Simulation summary

Compound & Symmetry & Case & Method & Remark & Result & measured \\
\hline
lanthanum yttrium lutetium oxide La2Y3LuO9 & P3m1, No. 156 & -3.6% uniaxial strain along [0001], other dimensions held & mBJ & - & computed smallest direct gap 5.129 eV & - \\
HfV2SiC4 & P3m1, No. 156 & at 4 GPa & TM & - & density of states within about 0.2 eV of the Fermi level 0.600 states/eV per atom & - \\
Rb3VSeTe3 & R3m & - & PET-OMat-S (machine-learned potential) & - & elastic constant C44 8.32 GPa; Poisson's ratio (Hill average) 0.243; longitudinal speed of sound in a polycrystal 2.395 km/s; transverse speed of sound in a polycrystal 1.396 km/s; elastic Debye temperature 132.1 K & - \\
lead tin oxide Pb6SnO8 & Fm-3m, No. 225 & - & HSE06 & - & computed smallest direct gap 0.549 eV; hole mass (harmonic mean over directions) 0.235 m_e & - \\
USbBi & P4/nmm, No. 129 & +3.6% biaxial strain in the (001) plane, other dimensions held & PBEsol & - & computed band gap 0.00 eV & - \\
C10H12N2O8S2 & P-1, No. 2 & -1% biaxial strain in the (001) plane & HSE06+D3 & - & volume 10.2 Å³ per atom & unstrained C10H12N2O8S2 (P-1): volume 10.53 Å³/atom (diffraction) \\
Hf-Zr-Fe compound HfZrFe4 & P-3m1, No. 164 & - & PBEsol & - & volume 13.7 Å³ per atom & - \\
C14H24Pb2 & C2/m, No. 12 & - & rVV10 & doubtful & hole mass (harmonic mean over directions) 3.434 m_e & - \\